DFT results

Crystal & Symmetry & Case & Method & Remark & Result & lab value \\
\hline
monoclinic Ni$_{3}$Sn$_{4}$ & C2/m & +0.8% biaxial strain in the (010) plane & DFT (PBE) & - & atomic volume 19 Å^3/atom & unstrained Ni3Sn4 (C2/m): volume = 17.86 Å³/atom (diffraction) \\
In3GaP3As & Amm2 & - & r2SCAN meta-GGA & - & atomic volume 25 Å^3/atom & - \\
MgZnO2 & P3m1 & +1% biaxial strain in the (0001) plane & PBEsol+D3 & without LO-TO splitting & highest-frequency Γ mode without LO–TO splitting 561 cm⁻¹ & - \\
trigonal Pb$_{6}$S$_{3}$SeTe$_{2}$ & P3m1 & - & DFT-LDA & doubtful: it includes the strain energy of another functional's geometry & ΔH$_{f}$ -0.3 eV per atom & - \\
cubic CsPbBr3 & Pm-3m & +3% uniaxial strain along [110] & r2SCAN meta-GGA & - & D$_{calc}$ 4.574 g cm⁻³; nearest-neighbor distance averaged over all atoms 3.200 angstrom; minimum first-shell distance around Br 2.963 angstrom; longest Br–X distance (X = first-shell neighbor) 2.982 angstrom; average lateral strain -1.075 % & unstrained CsPbBr3 (orthorhombic, Pnma): density = 4.87 g/cm³ (300 K) \\
orthorhombic Al$_{2}$O$_{5}$Si & Pnma & on the lattice of Ga2SiO5 & DFT (PBE) & - & hole conductivity effective mass (directional harmonic mean) 2.689 m₀ & - \\
Cr3WMo2N6 & Cm & - & SevenNet-l3i5 (machine-learned potential) & without LO-TO splitting & highest-frequency Γ mode without LO–TO splitting 660 cm⁻¹ & - \\
hexagonal CdPd & P$\bar{6}$m2 & - & DFT (PBE) & - & D$_{calc}$ 10.17 g cm⁻³; nearest-neighbor distance averaged over all atoms 2.841 angstrom; cell length a 3.039 angstrom; unit-cell parameter c 4.468 angstrom; average Pd-site bond length (12 nearest neighbors) 2.940 angstrom & - \\
In2GaSe3 & - & sheet & HSE06@PBE & - & conduction band minimum below the vacuum level 3.8 eV & - \\
CrSi2 & P6422 & +2.4% uniaxial strain along [0001], other dimensions held & DFT (PBEsol) & - & hole conductivity effective mass (directional harmonic mean) 1.104 m₀; ΔE vs. the undeformed cell 8.370 meV/atom; σ$_{uniaxial}$ (tensile > 0) 9.443 GPa & unstrained CrSi2 (C40, P6222): hole mass = 5 m_e (density-of-states, approximate) \\
orthorhombic AlB$_{7}$N$_{8}$ & Cmm2 & - & HSE06@PBE & - & theoretical band gap 5.0 eV & - \\
cubic AuGa$_{2}$Pd & Fm$\bar{3}$m & - & MS2 & - & density of states within about 0.2 eV of the Fermi energy 0.289 states/eV per atom; Fermi-surface average of v$_{F}$ 9.536 10⁵ m/s & - \\
orthorhombic HZO (HfZrO$_{4}$) & Pmmm & - & DFT (PBEsol) & - & hole conductivity effective mass (directional harmonic mean) 1.948 m₀ & - \\
pyrite-type iridium dioxide & - & - & PW91 & without LO-TO splitting & highest-frequency Γ mode without LO–TO splitting 678 cm⁻¹ & IrO2 (rutile, P42/mnm): highest zone-centre phonon = 752 cm⁻¹ (Raman scattering) \\
Bi2FeAlSe6 & R3, rhombohedral & - & DFT (PBEsol) & - & maximum local spin moment 3.328 μ_B & - \\
cubic nickel diarsenide (NiAs$_{2}$) & Fm$\bar{3}$m & - & MACE-MPA-0 (machine-learned potential) & - & ΔH$_{f}$ -0.1 eV per atom & - \\
monoclinic hafnia & P2$_{1}$/c & - & DFT (PBEsol) & - & ΔE (vs. Pbca phase) -9.43 meV/atom & - \\
trigonal Mg$_{2}$STe & P3m1 & +2.4% biaxial strain in the (11-20) plane & DFT (PBE) & - & ΔE vs. the undeformed cell 6.688 meV/atom; mean in-plane stress σ$_{∥}$ (positive = tensile) 1.609 GPa & - \\
rhombohedral Pd$_{4}$Y$_{3}$ & R$\bar{3}$ & at 2 GPa & DFT (PBE) & - & atomic volume 20 Å^3/atom & - \\
tetragonal N$_{2}$NbTi & P4/mmm & - & r2SCAN meta-GGA & - & ΔH$_{f}$ -1.6 eV per atom & - \\
tetragonal Ag$_{2}$BaO$_{2}$ & I4$_{1}$/amd & +0.5% biaxial strain in the (110) plane & DFT (PBEsol) & - & theoretical E$_{g}$ (direct) 1.786 eV & - \\
1T-iridium ditelluride & - & +1% biaxial strain in the (0001) plane & PBE+D3(BJ) & - & theoretical band gap 0.0 eV & unstrained IrTe2 (C2/m): band gap = 0 eV (a metal, no gap) \\
monoclinic CoNi$_{3}$Pt$_{4}$Si$_{8}$ & Pm & - & DFT (PBE) & - & cell length a 5.392 angstrom; b 3.471 angstrom; unit-cell parameter c 11.73 angstrom; D$_{calc}$ 9.382 g cm⁻³; nearest-neighbor distance averaged over all atoms 2.344 angstrom; conventional-cell β 90.10 ° & - \\
orthorhombic HfPtSi$_{2}$ & Pmn2$_{1}$ & +1.5% biaxial strain in the (100) plane & DFT (PBE) & - & longest Si–X distance (X = first-shell neighbor) 2.930 angstrom; strain along the (100) plane normal -1.643 % & - \\
WHf3S4Te4 & P3m1 & - & rVV10 & - & D$_{calc}$ 7.509 g cm⁻³; nearest-neighbor distance averaged over all atoms 2.726 angstrom; cell length a 3.589 angstrom; unit-cell parameter c 26.92 angstrom; average Hf-site bond length (6 nearest neighbors) 2.789 angstrom & - \\
Hf$_{4}$S$_{7}$Se & - & 2D sheet & DFT (PBE) & doubtful & conduction band minimum below the vacuum level 5.1 eV & - \\
CsGeI2Br & P4/mmm & - & B3PW91 & - & theoretical band gap 1.5 eV & - \\
Hf2Zr3S7Se3 & P3m1 & +1.5% biaxial strain in the (0001) plane & rev-vdW-DF2 & - & hole conductivity effective mass (directional harmonic mean) 0.334 m₀; ΔE vs. the undeformed cell 4.625 meV/atom; mean in-plane stress σ$_{∥}$ (positive = tensile) 2.182 GPa & - \\
cubic SiSn & Fm$\bar{3}$m & - & CHGNet 0.3.0 (machine-learned potential) & - & atomic volume 24 Å^3/atom & - \\
orthorhombic Be$_{3}$CaO$_{4}$ & Amm2 & - & DFT (PBE) & - & D$_{calc}$ 2.778 g cm⁻³; nearest-neighbor distance averaged over all atoms 1.679 angstrom; cell length a 2.877 angstrom; b 6.967 angstrom; unit-cell parameter c 7.817 angstrom; average Ca-site bond length (4 nearest neighbors) 2.131 angstrom & - \\
Se$_{2}$Te$_{2}$TiV & - & 2D sheet, -1% biaxial strain in its plane & DFT (PBEsol) & doubtful & workfunction 4.6 eV & - \\
trigonal B$_{2}$NP & P3m1 & +2% biaxial strain in the (11-20) plane & PET-MAD-S 1.6 (machine-learned potential) & without LO-TO splitting & highest-frequency Γ mode without LO–TO splitting 959 cm⁻¹ & - \\